Computed values

PdSiSe (space group P2_13, no. 198); r2SCAN+rVV10; volume: 17.6 Å³/atom
Hf2S (space group P63/mmc); DFT-r2SCAN; volume: 19.1 Å³/atom
LiCoTaSe4 (space group R3m, no. 160); DFT-r2SCAN; volume: 19.1 Å³/atom
Ce2CoRh3 (space group R-3m); DFT-PBE; volume: 17.3 Å³/atom
Ge3As2Te6 (space group R-3m, no. 166); r2SCAN+rVV10; volume: 27.1 Å³/atom
K2GeI4 (space group Pba2); DFT-PBE; volume: 44.6 Å³/atom
LiAlSiSe4 (space group I222, no. 23); r2SCAN+rVV10; volume: 25.3 Å³/atom
Be(ClO2)2 (space group C2, no. 5); DFT-r2SCAN; volume: 15.7 Å³/atom
L10 PtZn; DFT-r2SCAN; volume: 14.2 Å³/atom; vs observed: volume = 14.40 Å³/atom (diffraction)
AgHg2AsI2 (space group I-42d); r2SCAN+D4; volume: 33.0 Å³/atom
NaMgPO4 (sodium magnesium orthophosphate) (space group Pna2_1, no. 33); r2SCAN+rVV10; volume: 12.6 Å³/atom; vs observed: NaMgPO4 (P212121): volume = 10.93 Å³/atom (293 K, diffraction)
Ba2BiNbO6 (space group Fm-3m, no. 225); DFT-r2SCAN; volume: 15.9 Å³/atom
SrScSbTe (space group P4/mmm); r2SCAN+rVV10; volume: 30.8 Å³/atom
La3GaO (space group Pm-3m); DFT-r2SCAN; volume: 25.1 Å³/atom
La3Si6N11 (space group P4bm); DFT-r2SCAN; volume: 12.6 Å³/atom; vs observed: volume = 12.59 Å³/atom (293 K, diffraction)
H5O2F (space group P21212); DFT-r2SCAN; volume: 7.5 Å³/atom
HfRe2O9 (space group P-4m2, no. 115); DFT-r2SCAN; volume: 17.4 Å³/atom
LuZn3Ga (space group I4mm, no. 107), ISPIN = 1; DFT-r2SCAN; volume: 17.2 Å³/atom
Al3B4 (space group Immm); DFT-r2SCAN; volume: 9.3 Å³/atom
Li4TiS3Br2 (space group Imm2, no. 44); DFT-r2SCAN; volume: 18.1 Å³/atom
LuAuS2 (space group Pnma); DFT-r2SCAN; volume: 22.7 Å³/atom
InTiO3 (space group P-31m, no. 162); DFT-r2SCAN; volume: 15.6 Å³/atom
LiLuF4 (space group I4/mcm); DFT-r2SCAN; volume: 11.4 Å³/atom
ScRhP (space group P6_3/mmc, no. 194); DFT-r2SCAN; volume: 16.6 Å³/atom